DFT results

| formula | space group | system | functional | result | experimental value |
|---|---|---|---|---|---|
| GaS (gallium sulfide) | R3m | uniaxially strained by +1.2% along [0001] | PBE+D3(BJ) | a 3.585 angstrom; cell length c 23.30 angstrom; mass density 3.910 g/cm3; ⟨d_NN⟩ 2.341 angstrom; distance from sulfur to the closest atom in its first coordination shell 2.341 angstrom; longest S bond length in the first coordination shell 2.341 angstrom | unstrained GaS (3-layer polytype, R3m): a = 3.601, c = 23.38 Å (powder, X-ray diffraction); unstrained GaS (P63/mmc): density = 3.864 g/cm³ |
| W4Te3S5 | - | sheet | DFT-PBEsol | a 6.416 angstrom; length of lattice vector b 12.05 angstrom; ⟨d_NN⟩ 2.487 angstrom; distance between the outermost atomic planes 3.479 angstrom; distance from tungsten to the closest atom in its first coordination shell 2.370 angstrom; longest W bond length in the first coordination shell 2.820 angstrom | - |
| Ge2Ga2O5 | P-3m1 | - | r2SCAN+rVV10 | a 3.064 angstrom; cell length c 12.76 angstrom; mass density 5.838 g/cm3; ⟨d_NN⟩ 2.110 angstrom | - |
| RuCoNiSi6 (ruthenium cobalt nickel silicide) | P3m1 | +1% (0001) biaxial strain | DFT-PBEsol | a 3.850 angstrom; cell length c 9.498 angstrom; mass density 5.274 g/cm3; ⟨d_NN⟩ 2.322 angstrom; distance from cobalt to the closest atom in its first coordination shell 2.257 angstrom; longest Co bond length in the first coordination shell 2.357 angstrom | - |
| intermetallic Hf5Zr5Pt6 | Amm2 | - | DFT-r2SCAN | a 5.334 angstrom; length of lattice vector b 14.25 angstrom; cell length c 8.200 angstrom; mass density 13.43 g/cm3; ⟨d_NN⟩ 2.771 angstrom; distance from zirconium to the closest atom in its first coordination shell 2.665 angstrom | - |
| In2TeS | Fmmm | - | DFT-r2SCAN | a 6.984 angstrom; length of lattice vector b 11.74 angstrom; cell length c 11.77 angstrom; mass density 5.355 g/cm3; ⟨d_NN⟩ 2.829 angstrom; distance from tellurium to the closest atom in its first coordination shell 2.816 angstrom | - |
| GeSi2O6 | C2 | +2.4% (001) biaxial strain | DFT-PBEsol | a 8.866 angstrom; length of lattice vector b 5.037 angstrom; cell length c 5.459 angstrom; mass density 3.062 g/cm3; ⟨d_NN⟩ 1.636 angstrom; distance from germanium to the closest atom in its first coordination shell 1.741 angstrom | - |
| hexagonal TaSi2 | - | - | DFT-PBEsol | a 4.770 angstrom; cell length c 6.563 angstrom; mass density 9.136 g/cm3; ⟨d_NN⟩ 2.569 angstrom | a = 4.782, c = 6.569 Å (CrSi2 type, hexagonal), density = 9140 kg/m³ (C40) |